{"compound": "tetragonal CaSb₂O₄", "space_group": "#139", "system": "species: O2, start: crystal", "method": "r2SCAN+rVV10", "theoretical gravimetric O₂ release capacity [%]": 18.4}
{"compound": "triclinic LiZnHB₂O₅", "space_group": "#1", "method": "HSE06 hybrid DFT", "calculated minimum direct energy gap [eV]": 6.22, "ρ [g cm⁻³]": 3.02, "E_hull (compound itself excluded from the hull) [meV atom⁻¹]": 46}
{"compound": "monoclinic Co₂F₅", "space_group": "#5", "method": "r2SCAN+U", "calculated minimum direct energy gap [eV]": 1.13}
{"compound": "trigonal lanthanum oxytelluride (La₂O₂Te)", "space_group": "#164", "method": "r2SCAN meta-GGA", "ρ [g cm⁻³]": 6.41, "E_hull (compound itself excluded from the hull) [meV atom⁻¹]": 111, "cohesive energy [eV/atom]": 6.35}
{"compound": "paramelaconite (Cu₄O₃)", "method": "r2SCAN meta-GGA", "mean atomic volume [A^3/atom]": 11.8, "lab value": "volume = 12.09 Å³/atom (diffraction)"}
{"compound": "tetragonal MnCrAsO₆", "space_group": "#102", "method": "r2SCAN+U", "ρ [g cm⁻³]": 5.45}
{"compound": "monoclinic PaO₂I", "space_group": "#12", "method": "r2SCAN+rVV10", "ρ [g cm⁻³]": 7.37, "E_hull (compound itself excluded from the hull) [meV atom⁻¹]": 120, "cohesive energy [eV/atom]": 6.49}
{"compound": "monoclinic Li₁₀Mn₂O₇", "space_group": "#5", "method": "DFT (PBE)", "total magnetic moment per atom [μ_B/atom]": 0.53}
{"compound": "inverse spinel cobalt orthotitanate", "space_group": "#91", "method": "r2SCAN+U+rVV10", "E_form [eV/atom]": -2.15, "lab value": "Co2TiO4 (Fd-3m): formation enthalpy = -1447 kJ/mol, or -2.1428 eV/atom (298 K)"}
{"compound": "triclinic RbTlBr₃", "space_group": "#2", "method": "r2SCAN+rVV10", "mean atomic volume [A^3/atom]": 32.8}
{"compound": "trigonal AlHfTaO₆", "space_group": "#163", "method": "DFT (PBE)", "E_form [eV/atom]": -3.04}
{"compound": "monoclinic praseodymium(III) oxide (Pr₂O₃)", "space_group": "#12", "system": "temperature: 1600", "method": "PET-OMat corrected by r2SCAN, by classical dynamics at 300 K", "linear expansion coefficient α at 300 K from MD with a DFT-corrected force field [ppm/°C]": 10.7}
{"compound": "tetragonal LuScPtZn", "space_group": "#129", "method": "r2SCAN, at 300 K with vibrations", "r2SCAN volume at 300 K including vibrational effects [A^3/atom]": 19.26}
{"compound": "tetragonal silver metavanadate (AgVO₃)", "space_group": "#80", "method": "r2SCAN+U", "total magnetic moment per atom [μ_B/atom]": 0.00}
{"compound": "hexagonal Zr₅Bi₃O", "space_group": "#193", "method": "DFT (PBEsol)", "ρ [g cm⁻³]": 10.02, "Fermi-level density of states [per eV per atom]": 0.41}
{"compound": "rhombohedral InNbF₆", "space_group": "#148", "method": "r2SCAN+U", "ρ [g cm⁻³]": 3.53, "E_hull (compound itself excluded from the hull) [meV atom⁻¹]": -33}